DFT results

crystal & space group & case & functional & remark & net magnetization [μ_B/atom] & experiment \\
\hline
intermetallic MnAu & Pm-3m, #221 & uniaxial strain ∥ [001]: +0.5% & vdW-DF & - & 0.00 & - \\
intermetallic Co6Ir & P-3m1, #164 & - & GGA-PBE & - & 1.39 & - \\
La2FeAlO6 & P4/mmm & - & SCAN & doubtful & 0.46 & - \\
C1 Cr3 Hf2 N4 & R-3m, #166 & - & rSCAN & - & 0.86 & - \\
ordered Sr0.5Ca0.5RuO3 & I-42m, #121 & - & GGA-PBE & - & 0.38 & - \\
VO2 (vanadium oxide) & - & freestanding sheet & GGA-PBE & - & 0.23 & - \\
CuNi2O3 (copper nickel oxide) & C2/m, #12 & uniaxial strain ∥ [001]: -2.4% & GGA-PBE & - & 0.06 & - \\
MnFe2Ni3 & P2/m & -0.75% biaxial strain in the (001) plane & LDA & - & 1.24 & - \\
Pb2CaFeO4 (lead calcium iron oxide) & Pmmm, #47 & - & GGA-PBEsol & - & 0.41 & - \\
Hg5MnSe2Te4 & Cm & - & GGA-PBE & - & 0.41 & - \\
FeCoNi & Imm2 & on the lattice of FeCoPt & GGA-PBE & - & 1.74 & unstrained Fe0.3333Co0.3333Ni0.3333 (alloy, Fm-3m): saturation moment per atom = 1.7 μB (5 K, SQUID magnetometry) \\
CoNi2WO6 (cobalt nickel tungsten oxide) & R3, #146 & pressure: 8 GPa & HSE03 & - & 0.30 & - \\
Ba2HfRuO6 (barium hafnium ruthenium oxide) & P4/mmm, #123 & under biaxial strain of -0.8% in the (001) plane & LDA & not the ground state & 0.01 & - \\
B2 MnHg & - & - & GGA-PBE & not the ground state & 1.97 & - \\
HfVN2 (hafnium vanadium nitride) & P4/mmm, #123 & uniaxial strain ∥ [100]: -1.2% & r²SCAN & not the ground state & 0.52 & - \\
Na2Mn3VO8 (sodium manganese vanadium oxide) & R-3m, #166 & - & WC & - & 0.73 & - \\
Na5Fe2Cr5O12 & C2 & - & r²SCAN & - & 0.13 & - \\
intermetallic Mn2Pd3Ag3 & I4mm, #107 & - & GGA-PBE & - & 1.10 & - \\
SrYNiO4 (strontium yttrium nickel oxide) & Pnma, #62 & - & r²SCAN & - & 0.14 & - \\
AuCrTe2 (gold chromium telluride) & P-3m1, #164 & under biaxial strain of +2% in the (11-20) plane & LAK & - & 0.80 & - \\
RbYCuN2 & P-4m2 & - & GGA-PBE & - & 0.18 & - \\
Ba3VMnO8 (barium vanadium manganese oxide) & R3m, #160 & keeping the Sr3VMnO8 lattice & LDA+U & - & 0.15 & - \\
Ba2RuTaO6 (barium ruthenium tantalum oxide) & P4/mmm, #123 & under biaxial strain of +3% in the (001) plane & WC & - & 0.13 & - \\
intermetallic MnRu3 & P2/m, #10 & keeping the MnFe3 lattice & GGA-PBE & - & 0.41 & - \\
Mn4N (manganese nitride) & Pm-3m, #221 & under biaxial strain of -1.2% in the (111) plane & GGA-PBE & doubtful & 0.32 & unstrained Mn4N (Pm-3m): saturation moment per atom = 0.228 μB (powder, 77 K, Faraday balance) \\
intermetallic MgCo3Ni3Sn6 & Cmm2, #35 & under biaxial strain of +0.8% in the (001) plane & GGA-PBEsol & - & 0.08 & - \\
spinel CdCr2S4 & Fd-3m & +2.25% biaxial strain in the (001) plane, other dimensions held & GGA-PBE & - & 0.86 & unstrained CdCr2S4 (spinel, Fd-3m): saturation moment per atom = 0.843 μB \\
CuMnS2 (copper manganese sulfide) & R-3m, #166 & - & LDA & not the ground state & 0.99 & - \\
MgCo4O8 & R3m & - & WC & - & 0.46 & - \\
Pt2 Se4 Te2 V1 & P-3m1, #164 & under biaxial strain of +1% in the (0001) plane & PBE+D3(BJ) & - & 0.16 & - \\
Cr4AlSnC2 (chromium aluminum tin carbide) & P-6m2, #187 & under biaxial strain of -1.2% in the (0001) plane & revTPSS & - & 0.39 & - \\
intermetallic CoFe & Cmme, #67 & - & GGA-PBE & - & 2.15 & CoFe (ordered CsCl type, Pm-3m): saturation moment per atom = 2.5 μB (298 K, atomically ordered, approximate value) \\